Computed values

We ran r2SCAN+U on CuFeO2 (space group Pc) and found that its largest atom-resolved magnetic moment is 3.66 Bohr magnetons, its μ0M is 0.00 T and its E(lowest non-FM order) − E(FM) is -183 meV per magnetic atom. Experiment gives CuFeO2 (delafosite, R-3m) an ordered moment of 4.4 μB (for Fe). Experiment gives CuFeO2 (delafossite, rhombohedral, R-3m) a saturation moment per atom of 1.25 μB (powder, in a saturating field, 8 K, pulsed-field magnetization). We ran r2SCAN+U on SnV7(BO3)8 (space group No. 148) and found that its mass density is 4.27 g/cc, its energy relative to competing phases is 11 meV per atom and its density of states at the Fermi energy is 0.22 per eV per atom. When TiO2 (space group C2) is calculated with DFT-r2SCAN, the mass density is 3.12 g/cc, the energy relative to competing phases is 147 meV per atom and the crystal binding energy relative to isolated atoms is 6.63 eV atom⁻¹. Measurements on TiO2 (phase not stated) find a cohesive energy of 1916 kJ/mol, or 6.6193 eV per atom (atomization enthalpy from thermochemical formation enthalpies). Measurements on TiO2 (rutile, P42/mnm) find a density of 4.3 g/cm³ (specific gravity). We ran r2SCAN+U on In2MoO5 (space group No. 14) and found that its calculated minimum direct band gap is 1.06 eV. When Cu5RuO4 (space group No. 2) is calculated with DFT-r2SCAN, the enthalpy of formation is -0.60 eV atom⁻¹. When La2ScAlO6 (space group No. 14) is calculated with DFT-r2SCAN, the volume is 12.1 A^3/atom. When CrSeI (space group No. 156) is calculated with r2SCAN+rVV10 (remark: the magnetic order is undecided), the largest atom-resolved magnetic moment is 2.98 Bohr magnetons, the μ0M is 0.45 T and the E(lowest non-FM order) − E(FM) is 0.8 meV per magnetic atom. When GaSbSe (space group Pm) is calculated with DFT-r2SCAN, the volume is 29.1 A^3/atom. When the (001) facet of Tl5Te2I (space group No. 140) (same orientation, cut at a different position) is calculated with r2SCAN+rVV10, the surface energy is 0.34 J/m². We ran r2SCAN+U on KFeO(CO3) (space group No. 14) and found that its largest atom-resolved magnetic moment is 3.88 Bohr magnetons, its μ0M is 0.00 T and its E(lowest non-FM order) − E(FM) is -158.4 meV per magnetic atom. We ran DFT-r2SCAN on W2MoN5 (space group No. 7) and found that its enthalpy of formation is -0.46 eV atom⁻¹. When Ni4Pd3Cu (space group No. 123) (u: 3.0, double counting: fixed, bands: pbesol, kelvin: 600) is calculated with PBEsol+DMFT at 600 K with U = 3 eV and a fixed double counting, paramagnetic, the charge gap of the paramagnetic DMFT solution is 0.0 eV, the ratio of the DMFT effective mass to the band mass is 1.34, the γ_DMFT per f.u. is 69.0 mJ/(mol K²), the largest dynamically screened local magnetic moment along a single axis in the paramagnetic phase (DMFT) is 0.36 Bohr magnetons and the largest instantaneous local magnetic moment along one axis from DMFT is 1.09 Bohr magnetons. We ran DFT-r2SCAN on LiBe4N3 (space group No. 63) and found that its bulk modulus B0 is 155 GPa. When Fe2CuAl2 (space group No. 139) is calculated with DFT-r2SCAN, the largest atom-resolved magnetic moment is 2.49 Bohr magnetons, the μ0M is 0.88 T, the Fermi-level spin polarization magnitude is 13 % and the E(lowest non-FM order) − E(FM) is 20 meV per magnetic atom. We ran DFT-r2SCAN on pyrochlore Ca2Sb2O7 and found that its enthalpy of formation is -2.33 eV atom⁻¹. We ran r2SCAN+rVV10 on ScC3Bi4 (space group No. 143) and found that its enthalpy of formation is -0.17 eV atom⁻¹.